Simulation summary

compound & symmetry & system & theory & remark & result & lab value \\
\hline
monoclinic ScYSe₂ & Cm, No. 8 & - & SCAN & - & density of electronic states g(E) within roughly 0.4 eV on either side of the Fermi level 0.431 states/eV per atom & - \\
tetragonal Cu₂LiAsS₄ & I4̄2m, No. 121 & - & r²SCAN-L & doubtful: it includes the strain energy of another functional's geometry & heat of formation -0.50 eV/atom & - \\
hexagonal BiAuCa & P6₃mc, No. 186 & - & DFT (r2SCAN) & - & minimum optical phonon frequency ω_min at the Γ point (imaginary modes negative) 46.18 cm-1 & - \\
PdIn2 & Fm-3m & - & DFT (PBEsol) & - & theoretical band gap 0.00 eV & - \\
monoclinic Ti₄PAsBiSb & P2/m, No. 10 & (001) plane strained biaxially by -1.5% & LAK & - & density of electronic states g(E) within roughly 0.2 eV on either side of the Fermi level 0.623 states/eV per atom & - \\
cubic Nb₃HfC₄ & Pm3̄m, No. 221 & - & hybrid DFT (HSE06) & without LO-TO splitting & maximum zone-center phonon frequency (no LO-TO splitting) 663 cm-1 & - \\
hexagonal CuF₃ & P6₃22, No. 182 & - & sX-LDA & - & theoretical band gap 0.00 eV & - \\
CdHgSSe & Pmm2 & - & DFT (r2SCAN) & - & theoretical band gap 0.33 eV & - \\
montroydite (HgO) & Pnma & - & vdW-DF-cx & doubtful: it relaxed to a cell whose proportions differ from the given one's by over 8% & minimum optical phonon frequency ω_min at the Γ point (imaginary modes negative) 38.58 cm-1 & - \\
tetragonal Ru₃Sc₂Hf & P4/mmm, No. 123 & - & MS1 & - & heat of formation -0.68 eV/atom & - \\
orthorhombic Sn₂Si₂CGe₃ & Pmm2, No. 25 & - & DFT (PBEsol) & - & vt (polycrystal) 2.769 km s⁻¹; Debye characteristic temperature from elastic data 332.1 K & - \\
rhombohedral MgBaTe₂ & R3̄m, No. 166 & - & PET-OMAD-S (machine-learned potential) & - & B0 38 GPa & - \\
tetragonal SnNbHf & I4/mmm, No. 139 & - & PET-MAD-S 1.6 (machine-learned potential) & - & minimum optical phonon frequency ω_min at the Γ point (imaginary modes negative) 63.09 cm-1 & - \\
rhombohedral VTi₂ZrN₄ & R3m, No. 160 & - & DFT (r2SCAN) & - & atomic volume 9.9 A^3/atom & - \\
monoclinic ordered Al₀.₂₅In₀.₇₅P₀.₇₅As₀.₂₅ & Pm, No. 6 & - & hybrid DFT (HSE06) & - & theoretical band gap 1.62 eV & - \\
monoclinic YNaAs₂O₇ & C2, No. 5 & -2% uniaxial deformation along [100] & DFT (r2SCAN) & - & a-axis length 6.980 Å; b 9.204 Å; c-axis length 5.001 Å; mass density 3.954 g/cm3; mean nearest-neighbour distance 1.784 Å; ⟨ε⊥⟩ 0.531 % & - \\
full-Heusler AlFe₂Nb & - & (110) plane strained biaxially by -1% & DFT (PBEsol) & - & minimum optical phonon frequency ω_min at the Γ point (imaginary modes negative) 237.4 cm-1 & - \\
TaNi2B4 & Immm & - & hybrid DFT (HSE06) & - & minimum optical phonon frequency ω_min at the Γ point (imaginary modes negative) 134.3 cm-1 & - \\
rhombohedral Cd₂RbBO₃Br₂ & R32, No. 155 & - & r²SCAN+D4 & - & heat of formation -1.82 eV/atom & - \\
tetragonal Ga₂Se₂Te & I4₁md, No. 109 & -3% uniaxial deformation along [001] & DFT (r2SCAN) & - & atomic volume 28.6 A^3/atom & unstrained Ga2Se2Te (I41md): volume = 28.26 Å³/atom (diffraction) \\
hexagonal Ag₃SrSi₂ & P6/mmm, No. 191 & - & hybrid DFT (HSE06) & doubtful: it includes the strain energy of another functional's geometry & heat of formation 0.01 eV/atom & - \\
Ti2Pd2InGa & P-6m2 & - & DFT (r2SCAN) & - & heat of formation -0.56 eV/atom & - \\
tetragonal Mo₂Ta₃ & I4/mmm, No. 139 & - & HSEsol & without LO-TO splitting & maximum zone-center phonon frequency (no LO-TO splitting) 242 cm-1 & - \\
tetragonal GaNaSe₂ & I4̄2d, No. 122 & - & PET-MAD-S 1.6 (machine-learned potential) & - & second-order elastic constant C11 62.71 GPa; second-order elastic constant C12 23.86 GPa; second-order elastic constant C13 26.42 GPa; second-order elastic constant C33 25.25 GPa; second-order elastic constant C44 18.36 GPa & - \\